DFT results

Task: estimate the PBE+D3 result for SnSSe (P6_3mc, #186) (-0.75% biaxial strain parallel to (0001)).
Answer: calculated smallest direct gap 0.946 eV

Task: estimate the SevenNet-0 (machine-learned potential) result for Au2Cu2In3Sn (Pmm2, #25) ((001) biaxial strain, ε∥ = +1%, ε⊥ = 0).
Answer: energy relative to the unstrained cell 1.592 meV/atom and mean in-plane stress, positive in tension 1.226 GPa

Q: What does DFT (r2SCAN) give for rock salt InAs (Fm-3m, #225)?
A: The bulk modulus is 73 GPa.
In experiments on InAs (Fm-3m), the bulk modulus is 40.6 GPa (rock-salt, high-pressure phase, extrapolated to zero pressure, EDXD).

Q: What does PET-OMAD-S (machine-learned potential) give for yuanjiangite (AuSn)?
A: The volume is 22.5 Å³/atom.
Measurements on it find a volume of 22.35 Å³/atom (diffraction).

Q: What does PW91 give for a sheet of VZrS2Se2?
A: The work function is 5.71 eV.

Task: estimate the AM05 result for Al3InN4 (I4/mmm) (+2.4% uniaxial strain along [001]) (remark: doubtful).
Answer: hole mass (harmonic mean over directions) 0.442 m_e

Q: What does DFT-PBEsol give for scheelite-type SrWO4 (at 10 GPa)?
A: The lattice constant a is 5.253 Å, the lattice constant c is 11.25 Å, the density is 7.181 g/cm³, the mean distance to the nearest neighbour is 1.891 Å, the shortest distance from O to its first shell of neighbours is 1.779 Å and the longest distance from O to its first shell of neighbours is 1.779 Å.
In experiments on SrWO4 (scheelite, I41/a) at ambient pressure, a = 5.416, c = 11.95 Å. In experiments on SrWO4 (tetragonal, I41/a) at ambient pressure, the density is 6.372 g/cm³ (X-ray).

Task: estimate the HSE06@PBE result for ZnIn2GeO6 (I4/m, #87) (remark: doubtful: the gap is so narrow that the bands may be crossed or inverted).
Answer: calculated band gap 0.10 eV

Q: What does r2SCAN+rVV10 give for Ge2Sb2Se5 (P-3m1, #164)?
A: The hole mass (harmonic mean over directions) is 0.191 m_e.

Task: estimate the revPBE result for AuSbO2 (R-3m, #166) (remark: doubtful: it includes the strain energy of another functional's geometry).
Answer: formation energy -0.18 eV/atom

Task: estimate the PET-OMat-S (machine-learned potential) result for GaAlNP (Pm, #6) (remark: without LO-TO splitting).
Answer: highest zone-center phonon 649 cm-1

Q: What does DFT (r2SCAN) give for L12-ordered Fe3Pt?
A: The magnetic moment is 2.36 μB/atom.
In the lab, it shows a saturation moment per atom of 2.2 μB (Cu3Au (L1_2) type, ordered, extrapolated to 0 K, magnetization).